First-principles data

crystal, symmetry, method, remark, result, expt.
VKOF₄(010) surface, "P2₁/c, monoclinic", DFT-r2SCAN, -, E_vac − E_VBM 8.9 eV, -
InErO₃, "P6₃cm, hexagonal", r2SCAN+rVV10, -, V/N 14 Å³ per atom, -
PtNi₄Y(130) surface, "Cmmm, orthorhombic", DFT-r2SCAN, -, work function φ 4.2 eV, -
HgLi₂SiTe₄, "I4̄2m, tetragonal", HSE06+D3, -, V/N 28 Å³ per atom, -
Pd₇₂MnSi₂₃, "P1, triclinic", DFT-r2SCAN, the magnetic order is undecided, largest atomic magnetic moment 4.04 μB; μ_0M_s 0.04 T; absolute DOS spin polarization at E_F 3 %, -
ZnGeO₃ ilmenite, -, r2SCANh, -, V/N 10 Å³ per atom, -
CuScS2, Pnma, DFT-r2SCAN, -, V/N 18 Å³ per atom, CuScS2 (P3m1): volume 18.40 Å³/atom (diffraction)
Sn₃Pd₇Mn₂, "P3̄m1, trigonal", DFT-r2SCAN, -, E_form -0.5 eV/atom, -